Simulation summary

Calculations on ordered Hf0.5Zr0.5SSe (P-3m1, trigonal) (biaxially strained by +2% in the (0001) plane) with PET-OMAD-S+D3(BJ) (machine-learned potential) yield a lowest optical phonon at the zone centre (negative if imaginary) of 34.36 cm⁻¹.

Calculations on Bi2AlRuO6 (R3, rhombohedral) with SevenNet-0 (machine-learned potential) yield an energy of formation of -1.5 eV per atom.

Calculations on ordered Cd0.5Hg0.5S (F-43m, cubic) with AM05 yield a volume of 25 Å³ per atom.

With DFT (r2SCAN), we obtain for Mg2Sb (I4/mmm, tetragonal) a computed band gap of 0.0 eV.

With DFT-PBE, we obtain for Hf2Ti2AlN3 (P6_3/mmc, hexagonal) (+2% biaxial strain parallel to (0001), zero out-of-plane strain) a computed band gap of 0.0 eV.

Calculations on L12 Fe3Ni (Pm-3m, cubic) with PET-OMat-S (machine-learned potential) yield an energy of formation of 0.0 eV per atom.

With AM05, we obtain for ordered W0.5Mo0.5N (P-3m1, trigonal) (at 16 GPa) a volume of 9 Å³ per atom.

With DFT-PBE, we obtain for Ni3Si (Pm-3m) (remark: doubtful) a density of states within about 0.2 eV of the Fermi level of 0.465 states/eV per atom.

With EAM (force field), we obtain for Ti2Ag (I4/mmm, tetragonal) (remark: without LO-TO splitting) a top optical phonon of 242 cm⁻¹.

Calculations on AlPO4 (aluminium phosphate) (I-4, tetragonal) with DFT-PBEsol yield a volume of 16 Å³ per atom. Experimentally, AlPO4 (P3221) has a volume of 12.88 Å³/atom (298 K, diffraction).

Calculations on a two-dimensional structure of WNbSTe3 with DFT-PBEsol yield a density of states within about 0.2 eV of the Fermi level of 0.479 states/eV per atom and a mean in-plane Young's modulus of the sheet of 83.17 N/m.

With DFT (r2SCAN), we obtain for Co2HfSi2 (I4/mmm, tetragonal) (biaxially strained by +0.8% in the (001) plane) a density of states within about 0.2 eV of the Fermi level of 0.466 states/eV per atom.

Calculations on LaIr3GeSi (P6/mmm, hexagonal) with RPBE (remark: doubtful: it includes the strain energy of another functional's geometry) yield an energy relative to the P-6m2 order of -14.96 meV/atom.

Calculations on ordered InGa0.5Al0.5O3 (R3, rhombohedral) with DFT-PBE yield a volume of 11 Å³ per atom.

Calculations on ordered Ba0.5Sr0.5RuO3 (P4/mmm, tetragonal) (uniaxially strained by +1% along [110]) with DFT-PBE yield a net moment of 0.4 μB per atom.

With BLYP, we obtain for TaTiSi2 (Cmmm, orthorhombic) an energy of formation of -0.2 eV per atom.

Calculations on ZrSiO4 (zirconium silicate) (I4_1/amd, tetragonal) (uniaxially strained by -4.5% along [110]) with DFT-PBEsol yield a mean electronic relative permittivity of 4.238 and a long-wavelength refractive index (mean over directions) of 2.059. In experiments on unstrained ZrSiO4 (zircon, I41/amd), the electronic permittivity is 3.84 (above 10^12 Hz) and the refractive index is 1.95 (average).

Calculations on a two-dimensional structure of Ge2PBr (uniaxial ε = +2.4% along the shortest lattice translation) with DFT-PBE yield a mean electron mass of 0.18 electron masses.

With DFT (r2SCAN), we obtain for Sr2BiTaO6 (P4/mmm, tetragonal) a density of states within about 0.2 eV of the Fermi level of 0.105 states/eV per atom.

Calculations on Rb3Cl2Br (P-6m2, hexagonal) with DFT-PBE yield a lowest optical phonon at the zone centre (negative if imaginary) of 37.57 cm⁻¹ and a mean electronic relative permittivity of 2.355.

With DFT-PBE, we obtain for ordered Mg0.5Zn0.5Se (P3m1, trigonal) a mean electron mass of 0.14 electron masses.

Calculations on Al4TeSeP2 (Fmm2) with DFT-PBE yield a volume of 23 Å³ per atom.

Calculations on Sc3Mn2Ge3 (Cmcm, orthorhombic) with DFT-PBE yield a volume of 18 Å³ per atom.

Calculations on ordered Hf0.25Zr0.25Ti0.5IrSi (Pm, monoclinic) (shear strain of +1.5% between the [100] and [010] directions) with DFT-PBE yield a mean distance to the nearest neighbour of 2.523 Å, a shortest distance from Ir to its first shell of neighbours of 2.406 Å and a longest distance from Ir to its first shell of neighbours of 2.522 Å.